According to DFT (PBE), Ti7NiSi8 (space group Cm) has a volume of 14.8 Å³/atom.
At the DFT (PBE) level, orthorhombic N₂OSi₂ (space group Cmc2₁) (uniaxially strained by +1% along [100]) shows a volume of 12.2 Å³/atom. When unstrained N2OSi2 (Cmc21) is measured, the volume is 11.81 Å³/atom (diffraction).
At the r2SCAN meta-GGA level, rhombohedral AlInN₂ (space group R3̄m) shows a volume of 10.4 Å³/atom.
According to DFT-LDA, trigonal AlGa₂P₂Sb (space group P3m1) has a volume of 22.6 Å³/atom.
At the DFT (PBEsol) level, B1 CaSe shows a volume of 25.4 Å³/atom.
At the DFT-LDA level, WMoSe4 (space group P-6m2) shows a volume of 19.4 Å³/atom.
According to DFT (PBE), WMoCo6 (space group P-6m2) (+1.5% uniaxial strain along [11-20]) has a volume of 11.6 Å³/atom.
At the DFT (PBEsol) level, B2 IrY shows a volume of 19.4 Å³/atom. As measured, it has a volume of 19.65 Å³/atom (diffraction).
At the PET-OMat-S+D3(BJ) (machine-learned potential) level, trigonal Te (space group P3221) (-2.25% biaxial strain in the (0001) plane) shows a volume of 32.3 Å³/atom. When unstrained Te (P3121) is measured, the volume is 34.00 Å³/atom (diffraction).
At the MACE-MPA-0 (machine-learned potential) level, Sr2TiNbO6 (space group P4/mmm) (at 2 GPa) shows a volume of 12.8 Å³/atom.
At the SevenNet-l3i5 (machine-learned potential) level, LiBS2 (space group R3m) (at 4 GPa) shows a volume of 14.0 Å³/atom.
At the DFT (PBEsol) level, orthorhombic CN₂NbTi₂ (space group Imm2) shows a volume of 9.9 Å³/atom.
According to r2SCAN meta-GGA, hexagonal CuLiS (space group P6₃/mmc) has a volume of 14.8 Å³/atom.
At the DFT-LDA level, trigonal Ag₂MgSnY₂ (space group P3m1) shows a volume of 22.4 Å³/atom.
At the DFT (PBEsol) level, orthorhombic CoHfNiY (space group Pmc2₁) (uniaxially strained by +0.8% along [100]) shows a volume of 17.0 Å³/atom.
At the DFT (PBE) level, cubic Ge₄Ni₃Tb₃ (space group I4̄3d) shows a volume of 18.7 Å³/atom.
At the DFT-LDA level, monoclinic CO₆Si₂ (space group C2) (uniaxially strained by -2.4% along [010]) shows a volume of 9.9 Å³/atom.
According to DFT-LDA, tetragonal CoFe₂Ni (space group P4/mmm) has a volume of 10.6 Å³/atom.
According to DFT-LDA, InGaPSb (space group R3m) has a volume of 26.5 Å³/atom.
At the PET-OMat-S (machine-learned potential) level, cubic FeO₂ (space group Fd3̄m) shows a volume of 12.6 Å³/atom. As measured, FeO2 (P1) has a volume of 14.21 Å³/atom (diffraction).
At the DFT (PBE) level, SmYCo10 (space group Pmmm) shows a volume of 13.9 Å³/atom.
According to DFT (PBE), orthorhombic GeN₂Zn (space group Ima2) has a volume of 14.0 Å³/atom. When GeN2Zn (Pna21) is measured, the volume is 11.40 Å³/atom (diffraction).
At the r2SCAN meta-GGA level, Sr2HfTiO6 (space group P4/mmm) shows a volume of 12.9 Å³/atom.
At the DFT (PBEsol) level, cubic NbO₃Sr (space group Pm3̄m) (under an applied pressure of 20 GPa) shows a volume of 11.9 Å³/atom. As measured, NbO3Sr (Pnma) at ambient pressure has a volume of 13.07 Å³/atom (diffraction).